Calculated properties

Within SevenNet-0+D3(BJ) (machine-learned potential), Sb4S3Se3 (Pmn21) is found to have an average volume per atom of 24.7 Å3/atom.
As measured, Bi2Se3 (R-3m) has a volume of 28.38 Å³/atom (diffraction). Within PBE+D3(BJ), rhombohedral bismuth selenide is found to have an average volume per atom of 28.1 Å3/atom.
ordered Zn0.5Cd0.5Te (P-4m2) was studied in bond-order (force field), where its average volume per atom equals 30.6 Å3/atom.
Experiment gives CdO (Fm-3m) a volume of 12.95 Å³/atom (diffraction). Within GGA-PBEsol, monteponite (cadmium oxide) is found to have an average volume per atom of 12.9 Å3/atom.
As measured, CuCl (F-43m) has a volume of 19.90 Å³/atom (diffraction). zinc-blende copper(I) chloride (F-43m) was studied in PBE+SOC, where its average volume per atom equals 19.9 Å3/atom.
Within PET-OMAD-S (machine-learned potential), Ge3As4 (P-43m) is found to have an average volume per atom of 22.7 Å3/atom.
Au3NbSe4 (P-43m) was studied in PET-OMAD-S (machine-learned potential), where its average volume per atom equals 27.5 Å3/atom.
CoAu (P4/mmm) was studied in EAM (force field), where its average volume per atom equals 14.0 Å3/atom.
Within GGA-PBEsol, RhCu2Ag (P2/m) is found to have an average volume per atom of 13.4 Å3/atom.
Within LDA, GeSb2Se2Te2 (R3m) is found to have an average volume per atom of 26.3 Å3/atom.
B12P6As3Bi2Sb (Pm) was studied in GGA-PBEsol, where its average volume per atom equals 13.7 Å3/atom.
PtRh2Co3 (P1) was studied in GGA-PBEsol, where its average volume per atom equals 12.5 Å3/atom.
Co2Ni2CuPd3 (Pmm2) was studied in EAM (force field), where its average volume per atom equals 12.7 Å3/atom.
ordered AlAs0.75P0.25 (P-43m) was studied in GGA-PBEsol, where its average volume per atom equals 22.3 Å3/atom.
Hg2PBr (R3m) was studied in GGA-PBE, where its average volume per atom equals 31.7 Å3/atom.
ordered W0.75Mo0.25Si2 (Cmmm) was studied in r²SCAN, where its average volume per atom equals 13.4 Å3/atom.
La4Zr3O12 (R-3) was studied in MACE-MPA-0 (machine-learned potential), where its average volume per atom equals 14.1 Å3/atom.
Within GGA-PBE, Sc3Y2AlN6 (C2) is found to have an average volume per atom of 12.2 Å3/atom.
Within r²SCAN, Al6P2As3Sb (Cm) is found to have an average volume per atom of 23.0 Å3/atom.
Experimentally, MgTiO3 (R-3) has a volume of 10.25 Å³/atom (diffraction). ilmenite-type magnesium titanate was studied in MACE-MPA-0 (machine-learned potential), where its average volume per atom equals 10.6 Å3/atom.
ordered In0.5Ga0.5As (P3m1) was studied in SevenNet-l3i5+D3(BJ) (machine-learned potential), where its average volume per atom equals 25.7 Å3/atom.
As measured, Pb (P63/mmc) has a volume of 29.31 Å³/atom (diffraction). hcp lead was studied in GGA-PBEsol, where its average volume per atom equals 29.9 Å3/atom.
AlGa2As3 (I-4m2) was studied in PBE+D3(BJ), where its average volume per atom equals 23.1 Å3/atom.
Experiment gives AlAs (F-43m) a volume of 22.67 Å³/atom (diffraction). Within GFN1-xTB (tight binding), NaCl-type aluminum arsenide is found to have an average volume per atom of 16.5 Å3/atom.
In the lab, BaZrO3 (Pm-3m) shows a volume of 14.73 Å³/atom (diffraction). BaZrO3 (barium zirconate) (I4/mcm) was studied in GGA-PBEsol, where its average volume per atom equals 14.6 Å3/atom.
Within GGA-PBEsol, PtPdTe4 (P21/c) is found to have an average volume per atom of 23.8 Å3/atom.
ordered W0.5Mo0.5 (Cmmm) was studied in GGA-PBE, where its average volume per atom equals 16.0 Å3/atom.
Within GGA-PBEsol, Cd3ZnS2Te2 (Cmm2) is found to have an average volume per atom of 27.6 Å3/atom.
Within PET-MAD-S 1.6 (machine-learned potential), Sc2PBrCl2 (P4/mmm) is found to have an average volume per atom of 24.0 Å3/atom.
Hf2TiN2 (P2/m) was studied in GGA-PBEsol, where its average volume per atom equals 12.8 Å3/atom.
When CrSi2 (P6222) is measured, the volume is 12.02 Å³/atom (diffraction). Within r²SCAN, hexagonal chromium disilicide is found to have an average volume per atom of 11.6 Å3/atom.
Experimentally, Ge2N2O (Cmc21) has a volume of 13.68 Å³/atom (diffraction). Ge2N2O (Cmc2_1) was studied in PET-OMAD-S (machine-learned potential), where its average volume per atom equals 13.8 Å3/atom.